Crystal & Space group & Case & measured & Functional & Remark & Result \\
\hline
ZnNi$_2$KF$_7$ & Imma & - & - & PBE+U & - & largest on-site spin moment 1.840 μ_B \\
Co$_6$ScP$_4$ & P$\bar{6}$m2 & - & - & DFT (PBE) & - & largest on-site spin moment 0.000 μ_B \\
Fe$_2$LiNaF$_6$ & Amm2 & - & - & DFT (PBEsol) & - & largest on-site spin moment 3.417 μ_B \\
BaEu2Ir4Ge16 & I4/mmm & - & - & PBE+U & - & largest on-site spin moment 6.720 μ_B \\
FeIn$_3$O$_6$ & Pc & - & - & r2SCAN meta-GGA & - & largest on-site spin moment 4.120 μ_B \\
Na4IrO4 & I4/m & -2.4% uniaxial strain along [110] & - & DFT (PBE) & - & largest on-site spin moment 1.621 μ_B; E$_{strain}$ 1.929 meV atom⁻¹; tension-positive uniaxial stress -1.787 GPa \\
NbCoNaO$_4$ & P4$_3$22 & - & - & r2SCAN meta-GGA & - & largest on-site spin moment 2.660 μ_B \\
rhombohedral FeF3 & R-3c & -1.5% biaxial strain in the (0001) plane & unstrained FeF3 (rhombohedral, R-3c): ordered moment 4.45 μB (for Fe, neutron diffraction) & r2SCAN meta-GGA & - & largest on-site spin moment 4.200 μ_B \\
Al$_4$FeHgSe$_8$ & F$\bar{4}$3m & +2.25% equibiaxial strain in (001) & - & r2SCAN meta-GGA & - & largest on-site spin moment 3.435 μ_B \\
Cs$_2$MnF$_4$ (cesium tetrafluoromanganate(II)) & I4/mmm & external pressure of 2 GPa & - & DFT (PBEsol) & - & largest on-site spin moment 4.543 μ_B \\
FeVP$_2$S$_6$ & C2 & external pressure of 4 GPa & - & HSE06 hybrid DFT & - & largest on-site spin moment 3.402 μ_B \\
FeAg$_2$Si$_2$O$_6$ & Fdd2 & - & - & PBE+U & - & largest on-site spin moment 3.720 μ_B \\
CoBr2 & - & sheet & - & rSCAN & - & largest on-site spin moment 2.518 μ_B \\
CrBa$_2$TeO$_6$ & R$\bar{3}$m & - & - & PBE+U & - & largest on-site spin moment 2.960 μ_B \\
InFe2GaO5 & C2/c & - & - & r2SCAN meta-GGA & - & largest on-site spin moment 3.650 μ_B \\
Mn$_2$SrBaO$_6$ & P$\bar{6}$m2 & (0001)-layered antiferromagnetic order & - & MS2 & - & largest on-site spin moment 2.539 μ_B \\
Mn$_2$Se$_3$O$_8$ & C2/c & - & - & PBE+U & - & largest on-site spin moment 4.630 μ_B \\
CrBaK$_5$As$_4$ & Cc & - & - & DFT (PBE) & - & largest on-site spin moment 1.400 μ_B \\
VCoP2S6 & C2 & - & - & r2SCAN+rVV10 & - & largest on-site spin moment 2.174 μ_B \\
paraelectric hexagonal YMO & P6$_3$/mmc & - & YMnO3 (hexagonal, P63cm): ordered moment 2.9 μB (for Mn, 30 K, neutron powder diffraction) & PW91 & - & largest on-site spin moment 3.616 μ_B \\
CsAgCrF6 & Imma & - & - & r2SCAN meta-GGA & - & largest on-site spin moment 2.750 μ_B \\
Cr$_2$SrSi$_2$O$_8$ & P$\bar{3}$c1 & - & - & r2SCAN meta-GGA & - & largest on-site spin moment 2.800 μ_B \\
CaMnAsBi & I$\bar{4}$m2 & using the BaMnAsBi cell parameters & - & r2SCAN meta-GGA & - & largest on-site spin moment 4.113 μ_B \\
MgMn2Se3 & Cmcm & +3% biaxial strain in the (001) plane, other dimensions held & - & DFT (PBE) & - & largest on-site spin moment 4.088 μ_B; E$_{strain}$ 15.13 meV atom⁻¹; average in-plane stress (σ$_{xx}$ + σ$_{yy}$)/2 (tensile > 0) 3.941 GPa \\
Zn2Cr3SbO8 & C2/m & - & - & PBE+U & - & largest on-site spin moment 2.940 μ_B \\
CoCdBr$_4$ & - & freestanding sheet, +1% equibiaxial in-plane strain & - & DFT (PBE) & - & largest on-site spin moment 2.492 μ_B; E$_{strain}$ 1.150 meV atom⁻¹; average in-plane stress σ$_{2D}$ (+ tensile, − compressive) 0.406 N/m \\
Cr2I2ClBr3 & - & sheet, +1% biaxial strain in its plane & - & r2SCAN meta-GGA & - & largest on-site spin moment 3.101 μ_B; E$_{strain}$ 1.104 meV atom⁻¹; average in-plane stress σ$_{2D}$ (+ tensile, − compressive) 0.421 N/m \\
cubic VCaO$_3$ & Pm$\bar{3}$m & external pressure of 12 GPa & - & DFT (PBE) & doubtful & largest on-site spin moment 0.297 μ_B \\
NiLiF$_3$ & R$\bar{3}$ & - & - & r2SCAN meta-GGA & - & largest on-site spin moment 1.750 μ_B \\
CdCr$_2$Se$_4$ (cadmium chromium selenide) & Fd$\bar{3}$m & using the CdCr$_2$S$_4$ cell parameters & - & HSEsol & - & largest on-site spin moment 2.804 μ_B \\
Zn$_4$MnS$_5$ & P3m1 & strained +4.5% in shear between [0001] and [1$\bar{1}$00] & - & DFT (PBE) & - & largest on-site spin moment 4.198 μ_B; E$_{strain}$ 3.025 meV atom⁻¹; shearing stress 1.053 GPa \\
Cr$_2$Cs$_3$O$_2$F$_7$ & C2/c & - & - & PBE+U & - & largest on-site spin moment 2.170 μ_B \\